Calculated properties

Formula; Symmetry; Functional; Average volume per atom [Å³/atom]; experiment
orthorhombic zinc diphosphide; Pna2₁, #33; PET-MAD-S 1.6 (machine-learned potential); 20; ZnP2 (P43212): volume = 19.82 Å³/atom (diffraction)